Within AM05, Ca4O10Ti3 [I4/mmm] (using the Ca4Zr3O10 cell parameters) is found to have a calculated smallest direct gap of 2.026 eV.

urea (CH4N2O) [P-42_1m] (at 4 GPa) was studied in GW (G0W0@HSE06), where its calculated smallest direct gap equals 8.476 eV. When CH4N2O (P-421m) at ambient pressure is measured, the optical gap is 6.18 eV (optical data).

Within QSGW, ramsdellite titanium(IV) oxide [Pnma] is found to have a calculated smallest direct gap of 5.298 eV. Experimentally, TiO2 (anatase, I41/amd) has a smallest direct gap of 3.5 eV.

wurtzite-derived Mg2N3Sb [Cmc2_1] was studied in DD-r2SCANH, where its calculated smallest direct gap equals 3.196 eV.

Within DD-r2SCANH, CaHgKSb [P-43m] (using the KBaHgSb cell parameters) is found to have a calculated smallest direct gap of 1.517 eV.

ordered Cd0.4Hg0.6S [R3m] was studied in LAK, where its calculated smallest direct gap equals 0.579 eV.

Within hybrid DFT (HSE06), α-dimagnesium tricarbide is found to have a calculated smallest direct gap of 3.546 eV and a hole effective mass mh* harmonically averaged over directions of 1.171 m0.

Within hybrid DFT (HSE06), ordered Sr0.5Ca0.5Cd2Al2N4 [P1] (using the SrCaMg4Al4N8 cell parameters) is found to have a calculated smallest direct gap of 2.217 eV.

Within GLLB-SC, C14H18Br2N2Pd [P-1] (at 6 GPa) is found to have a calculated smallest direct gap of 3.884 eV.

indium pyrosilicate (In2Si2O7) [P2_1/m] (+0.75% axial strain in the [100] direction) was studied in DFT (r2SCAN), where its calculated smallest direct gap equals 3.257 eV.

Within DD-RSH-CAM, C4Cl3CoGeO4 [R3] is found to have a calculated smallest direct gap of 7.309 eV.

ordered PbSn3Se3.5S0.5 [Cm] was studied in PBEsol0, where its calculated smallest direct gap equals 1.640 eV.